r2SCANh predicts that Be5CdS4Te2 (space group P3m1, #156) has a mean atomic volume of 18.8 Å3/atom.
GGA-PBEsol gives zinc-blende InP (remark: without LO-TO splitting) an ω_max(Γ) of 296 cm^-1. Experimentally, it has a highest zone-centre phonon of 306.9 cm⁻¹ (zinc blende (B3), confocal micro-Raman).
SCAN+rVV10 predicts that In2S2Te (space group Cc, #9) has an average electron effective mass of 0.19 m0.
GGA-PBEsol predicts that Al5PSb4 (space group R3m) has a mean atomic volume of 27.3 Å3/atom.
DFT-LDA predicts that RhZrLiSi (space group F-43m, #216) has a mean atomic volume of 14.1 Å3/atom.
r²SCAN predicts that HfTaAu (space group P4/nmm) has a room-temperature resistivity of 34.8 μΩ cm.
r2SCAN0 predicts that LiCa4B3N6 (space group Im-3m) has a calculated smallest direct gap of 5.222 eV.
HSE predicts that Zn2SnGeN4 (space group I-4) has a calculated smallest direct gap of 2.074 eV, a hole effective mass (harmonic mean over directions) of 0.383 m0, a Hill shear modulus of 86.24 GPa, an E_VRH of 221.0 GPa, a single-crystal elastic constant C11 of 231.8 GPa and a single-crystal elastic constant C12 of 130.0 GPa.
PET-MAD-S 1.6 (machine-learned potential) gives Sn2La (space group P-3m1, #164) (remark: doubtful: it relaxed to a cell whose proportions differ from the given one's by over 8%) an E_f of -0.64 eV/atom.
GGA-PBEsol predicts that AlGaSc2N4 (space group P2/m, #10) has a B0 of 227 GPa.
HSE predicts that In3Al2N2P3 (space group R3m) (+2.4% uniaxial strain along [1-100], other dimensions held) has a calculated band gap of 0.00 eV.
PET-OMAD-S (machine-learned potential) predicts that beta1-AlCu3 (remark: without LO-TO splitting) has an ω_max(Γ) of 290 cm^-1.
GGA-PBEsol predicts that BaMgAu2Si2 (space group P-3m1) has a mean atomic volume of 21.1 Å3/atom.
HSE gives K2SrPb2Se4 (space group C2/m) a calculated band gap of 1.65 eV.
MS0 predicts that MoK2O2S2 (space group C2/c, #15) has a calculated band gap of 2.54 eV.
HSE gives SnPb2SrO (space group P4/mmm, #123) (remark: doubtful) a D(E) averaged from about 0.2 eV below to about 0.2 eV above EF of 0.181 states/eV per atom.